Computed values

| Compound | Space group | System | Functional | Remark | Result | lab value |
|---|---|---|---|---|---|---|
| Sr2PdZnN | P4/mmm | - | PBEsol | - | wavenumber of the lowest-lying optical phonon at the Brillouin zone centre (negative if imaginary) 37.93 cm^-1; phonon-limited in-plane resistivity ρ<sub>ab</sub> at room temperature 33.41 uOhm cm; phonon-limited resistivity along the c axis at room temperature 21.72 uOhm cm; dimensionless electron–phonon coupling λ<sub>el</sub>-ph 0.452; electronic mean free path at room temperature 7.519 nm | - |
| AlGaP<sub>2</sub>O<sub>8</sub> | #5 | - | r2SCAN | - | volume per atom 14 Å³ per atom | - |
| BaMgAsBr | #129 | - | HSE06 | - | computed E<sub>g</sub> 1.8 eV | - |
| GdYIr<sub>3</sub>Ga | #160 | under an applied pressure of 4 GPa | PBEsol+U | - | net magnetization 1.2 μB per atom | - |
| BaSrMgWO<sub>6</sub> | #216 | under an applied pressure of 7.5 GPa | PBEsol | - | wavenumber of the lowest-lying optical phonon at the Brillouin zone centre (negative if imaginary) -71.46 cm^-1 | - |
| face-centered tetragonal In | - | [001] axis strained uniaxially by +1% | PBEsol+D3(BJ) | - | computed E<sub>g</sub> 0.0 eV | unstrained In (I4/mmm): band gap = 0 eV (a metal, no gap) |
| reidite (ZrSiO<sub>4</sub>) | #88 | (001) biaxial strain, ε = +0.8% | HSE06 | - | lattice constant a 4.766 Å; c lattice constant 10.42 Å; density 5.146 g/cm³; mean distance to the closest neighbouring atom 1.737 Å; shortest Si–neighbor distance in the first coordination shell 1.653 Å; maximum first-shell Si–neighbour separation r<sub>max</sub> 1.653 Å | ZrSiO4 (scheelite-type, I41/a): a = 4.73, c = 10.48 Å (high-pressure phase); unstrained ZrSiO4 (reidite, scheelite type, I41/a): density = 5.16 g/cm³ |
| PbRuTeO<sub>6</sub> | #149 | - | HSE06 | without LO-TO splitting | highest optical phonon frequency at Γ 678 cm^-1 | - |
| ordered Ba<sub>0.75</sub>Sr<sub>0.25</sub>O | #65 | - | optB88-vdW | - | computed E<sub>g</sub> 2.1 eV | - |
| Be2SeTe | I-42d | +1.5% biaxial strain in the (100) plane | PBEsol | - | ε(0) 8 | - |
| SiSSe | #46 | - | r2SCAN+D3(BJ) | - | volume per atom 26 Å³ per atom | - |
| tetragonal FeSi<sub>2</sub> | - | uniaxial [001] strain of +2%, laterally clamped | PET-OMat-S (machine-learned potential) | - | elastic strain energy 6.896 meV per atom; uniaxial tensile stress (negative in compression) 8.591 GPa | - |
| Sc<sub>2</sub>Si<sub>2</sub>Se<sub>7</sub> | #12 | - | AM05 | - | computed E<sub>g</sub> 0.3 eV | - |
| PN<sub>2</sub>F<sub>5</sub> | #1 | - | PET-MAD-S 1.6+D3(BJ) (machine-learned potential) | - | ΔE<sub>f</sub> -2.1 eV/atom | - |
| Zn<sub>2</sub>SiO<sub>4</sub> | #65 | - | HSE06 | - | density 5.475 g/cm³; mean distance to the closest neighbouring atom 1.812 Å; lattice constant a 5.310 Å; cell parameter along the b axis 8.740 Å; c lattice constant 2.913 Å; average nearest-neighbor distance at the 6-coordinate Si site 1.834 Å | Zn2SiO4 (rhombohedral, R-3): density = 4.2 g/cm³ |
| rock-salt NaF | Fm-3m | +1.5% biaxial strain in the (111) plane | r2SCAN | - | lattice constant a 4.609 Å; density 2.850 g/cm³; mean distance to the closest neighbouring atom 2.305 Å; shortest F–neighbor distance in the first coordination shell 2.305 Å; maximum first-shell F–neighbour separation r<sub>max</sub> 2.305 Å; relative change in the (111) interplanar spacing -1.254 % | unstrained NaF (cubic, Fm-3m): density = 2.79 g/cm³ (single crystal, 298 K); unstrained NaF (villiaumite, rock salt, Fm-3m): a = 4.634 Å (298 K, X-ray diffraction) |